Simulation summary

PET-OMAD-S (machine-learned potential) run on B2 ScRu finished: polycrystalline longitudinal sound velocity = 5.190 km s⁻¹, transverse acoustic velocity vT in polycrystalline form = 2.525 km s⁻¹, ΘD (elastic) = 336.3 K
r²SCAN run on Cs2SICl3Br2 (Fmm2) finished: electron effective mass m* = 0.54 m₀
PET-OMat-S (machine-learned potential) run on LiScTe2 (P3m1) finished: ΔHf = -1.2 eV per atom
WC run on Sc2AsTe (P63/mmc), -3% biaxial strain in the (0001) plane finished: calculated energy band gap = 0.0 eV
MS-B86bl run on zinc-blende GaN (F-43m), +3% uniaxial strain along [111] finished: mean atomic volume = 12 Å³ per atom; vs observed: unstrained GaN (P63mc): volume 11.52 Å³/atom (diffraction)
AM05 run on Hf2ZrNbN4 (P3m1) (remark: doubtful: it includes the strain energy of another functional's geometry) finished: ΔHf = -1.6 eV per atom
r²SCAN run on BaHfAs2O8 (C2/m), at 8 GPa finished: static dielectric constant = 14
GGA-PBEsol run on MnCuGa (P6_3/mmc) finished: bulk modulus B = 136 GPa
GGA-PBEsol run on SrCa2As2 (P-3m1), +1.2% biaxial strain in the (0001) plane (remark: without LO-TO splitting) finished: ω_max(Γ) = 209 1/cm
B1WC run on BeS (P-3m1) finished: calculated energy band gap = 4.6 eV; vs observed: BeS (F-43m): band gap 5.5 eV
MACE-MPA-0 (machine-learned potential) run on MoNb4CN4 (P3m1) finished: Hill-averaged shear modulus GH = 135.2 GPa, isotropic Young's modulus in the Voigt–Reuss–Hill (VRH) scheme = 361.1 GPa, c11 = 566.4 GPa, c12 = 267.9 GPa, c13 = 230.6 GPa, c33 = 694.5 GPa
WC run on La2InGa (P4/mmm) finished: electronic density of states near the Fermi level (within about 0.2 eV) = 0.608 states/eV per atom, mean Fermi velocity ⟨vF⟩ = 3.280 10⁵ m/s
GGA-PBEsol run on Nb3Ru2Cu (P4/mmm) finished: product of resistivity and electron mean free path along the c direction = 10.57 10⁻¹⁶ Ω m²
DD-r2SCANH run on GaB2N2P (I-4m2), -0.5% biaxial strain in the (110) plane finished: calculated energy band gap = 2.0 eV
r²SCAN run on CsRbNa2Ti2O6 (Amm2) finished: static dielectric constant = 10
r²SCAN run on hafnium germanate (I4_1/amd) finished: mass density = 7.515 g/cm^3, average nearest-neighbor distance = 1.804 Å, a-axis lattice constant = 6.671 Å, unit-cell edge length c = 6.258 Å, mean Ge-site bond distance (CN = 4) = 1.742 Å